{"formula": "cubic aluminum monotelluride", "sg": "Fm-3m, #225", "case": "in the unit cell of InTe", "xc": "MACE-MPA-0 (machine-learned potential)", "bulk modulus B [GPa]": 24}
{"formula": "CsRb2ReO4", "sg": "I-4", "case": "-2.4% uniaxial strain along [110]", "xc": "GGA-PBEsol", "strain-induced change in total energy [meV per atom]": 1.287, "stress along the uniaxial loading direction (positive for tension) [GPa]": -0.782}
{"formula": "Pt2CoNiAl4", "sg": "P4mm", "xc": "GGA-PBEsol", "ΔEf [eV/atom]": -0.78}
{"formula": "ScAgCu2F8", "sg": "I-4", "case": "+2.4% biaxial strain in the (001) plane", "xc": "PBE0", "largest atomic spin magnetic moment [μB]": 0.848}
{"formula": "hexagonal Ti7P3", "sg": "P63mc, #186", "xc": "HSE", "density of states within about 0.4 eV of the Fermi energy [states/eV per atom]": 0.591}
{"formula": "monoclinic HfTa2TiO8", "sg": "P2/m, #10", "case": "pressurized to 7.5 GPa", "xc": "SevenNet-l3i5 (machine-learned potential)", "V/N [Å3/atom]": 11.6}
{"formula": "tetragonal CrCu3", "sg": "I4/mmm, #139", "case": "in the unit cell of CrAl3", "xc": "mBEEF", "density of states within about 0.4 eV of the Fermi energy [states/eV per atom]": 0.356, "largest atomic spin magnetic moment [μB]": 3.877}
{"formula": "orthorhombic NiCo3Si8", "sg": "Cmmm, #65", "case": "-1.6% biaxial strain parallel to (001)", "xc": "r²SCAN", "lattice parameter a [Å]": 7.413, "b [Å]": 10.48, "unit cell dimension c [Å]": 3.808, "density [g cm⁻³]": 5.168, "⟨dNN⟩ [Å]": 2.272, "minimum distance from Co to its nearest neighbors [Å]": 2.265}
{"formula": "monoclinic Fe3Si4", "sg": "C2/m, #12", "case": "in the ferromagnetic phase", "xc": "r²SCAN", "density of states within about 0.4 eV of the Fermi energy [states/eV per atom]": 0.475, "electron spin polarization in an energy window around EF [%]": -23.16, "largest atomic spin magnetic moment [μB]": 1.915}
{"formula": "triclinic C9H5F3MoO3", "sg": "P1, #1", "case": "pressurized to 2 GPa", "xc": "r²SCAN+D3(BJ)", "V/N [Å3/atom]": 10.5, "experiment": "C9H5F3MoO3 (P1) at ambient pressure: volume 12.06 Å³/atom (123 K, diffraction)"}
{"formula": "tetragonal CaRuC", "sg": "P4/nmm, #129", "xc": "PET-OMat-S (machine-learned potential)", "bulk modulus B [GPa]": 55}
{"formula": "orthorhombic carbon dioxide", "sg": "Pbcn, #60", "case": "pressurized to 8 GPa", "xc": "r²SCAN+D3(BJ)", "lowest optical phonon frequency at Γ (imaginary shown as negative) [cm⁻¹]": -45.92}
{"formula": "orthorhombic Hf4Zr2FeAs2", "sg": "Amm2, #38", "case": "-1% axial strain in the [010] direction", "xc": "r²SCAN", "lattice parameter a [Å]": 3.512, "b [Å]": 12.82, "unit cell dimension c [Å]": 7.515, "density [g cm⁻³]": 10.82, "⟨dNN⟩ [Å]": 2.715, "minimum distance from Zr to its nearest neighbors [Å]": 2.555}
{"formula": "Sc2Te3", "sg": "Fddd", "case": "at 0.5 GPa", "xc": "HSE", "computed Eg^dir [eV]": 0.620}
{"formula": "tetragonal Sr2RhCdN", "sg": "P4/mmm, #123", "case": "-2% axial strain in the [001] direction", "xc": "r²SCAN", "density of states within about 0.2 eV of the Fermi energy [states/eV per atom]": 0.376, "strain-induced change in total energy [meV per atom]": 7.358, "stress along the uniaxial loading direction (positive for tension) [GPa]": -4.880}
{"formula": "triclinic C5H16N2O10P2", "sg": "P-1, #2", "xc": "rVV10", "distance from O to its farthest first-shell neighbor [Å]": 1.722}
{"formula": "orthorhombic Zr3ZnP", "sg": "Cmcm, #63", "case": "in the unit cell of Zr3SiP", "xc": "r²SCAN", "Debye characteristic temperature from elastic data [K]": 284.0}
{"formula": "rhombohedral TlICl6", "sg": "R-3m, #166", "xc": "LDA", "remark": "doubtful: it includes the strain energy of another functional's geometry", "ΔEf [eV/atom]": -0.52}
{"formula": "trigonal In4Ga2Te3Se3", "sg": "P3m1, #156", "case": "+2.4% biaxial strain parallel to (0001)", "xc": "PET-MAD-S 1.6+D3(BJ) (machine-learned potential)", "V/N [Å3/atom]": 31.5}
{"formula": "orthorhombic Ga5Al3Bi8", "sg": "Amm2, #38", "case": "in the unit cell of Ga5Al3Sb8", "xc": "r²SCAN", "⟨dNN⟩ [Å]": 2.663, "⟨dNN⟩ (Bi site, 4-fold coordination) [Å]": 2.665}
{"formula": "orthorhombic barium disilicide", "sg": "Pnma, #62", "case": "+2.4% biaxial strain parallel to (100)", "xc": "r²SCAN", "distance from Si to its farthest first-shell neighbor [Å]": 2.414, "out-of-plane strain normal to (100) [%]": -1.981}
{"formula": "wurtzite GaAs", "sg": "P63mc", "case": "+1.5% biaxial strain in the (11-20) plane", "xc": "TASK", "electron effective mass [mₑ]": 0.07, "experiment": "unstrained GaAs (F-43m): electron mass 0.067 m_e (bulk)"}
{"formula": "monoclinic CuAgAl2S3Te", "sg": "Pm, #6", "xc": "HSE", "computed energy gap [eV]": 1.16}
{"formula": "Bi4Sb2Se9", "sg": "Cm", "xc": "M05-2X", "computed Eg^dir [eV]": 2.667}
{"formula": "wolframite-type indium vanadate", "sg": "P2/c, #13", "case": "+1.6% biaxial strain parallel to (001)", "xc": "HLE17", "remark": "doubtful", "electron effective mass [mₑ]": 2.44}
{"formula": "monoclinic Ge4SeTe3", "sg": "Pm, #6", "case": "pressurized to 2 GPa", "xc": "HSE", "V/N [Å3/atom]": 25.3}
{"formula": "trigonal Sn2PtSe6", "sg": "P-3m1, #164", "xc": "rev-vdW-DF2", "elastic tensor component C44 [GPa]": 12.04, "isotropic Poisson ratio (VRH)": 0.284}
{"formula": "tetragonal Au2InBi", "sg": "P4/mmm, #123", "case": "-0.75% axial strain in the [100] direction", "xc": "vdW-DF-C09", "density of states within about 0.2 eV of the Fermi energy [states/eV per atom]": 0.435, "⟨vF⟩ [10⁵ m/s]": 9.913}
{"formula": "Fe2CoNi", "sg": "P4/mmm", "case": "-1.5% biaxial strain in the (110) plane", "xc": "LDA", "density of states within about 0.2 eV of the Fermi energy [states/eV per atom]": 1.119, "⟨vF⟩ [10⁵ m/s]": 2.535, "electron spin polarization in an energy window around EF [%]": -73.43, "largest atomic spin magnetic moment [μB]": 2.775}
{"formula": "triclinic C10H6Cl2CuI4N2", "sg": "P-1, #2", "xc": "vdW-DF2", "remark": "doubtful: the cells may be in different spin or electronic states, so their differences needn't come from the stated change", "computed energy gap [eV]": 0.69}
{"formula": "urea (CH4N2O)", "case": "pressurized to 2 GPa", "xc": "r²SCAN+D3(BJ)", "lowest optical phonon frequency at Γ (imaginary shown as negative) [cm⁻¹]": 29.05}
{"formula": "tetragonal Mn2PdAl3", "sg": "P4/mmm, #123", "case": "ISPIN = 1", "xc": "GGA-PBEsol", "V/N [Å3/atom]": 12.6}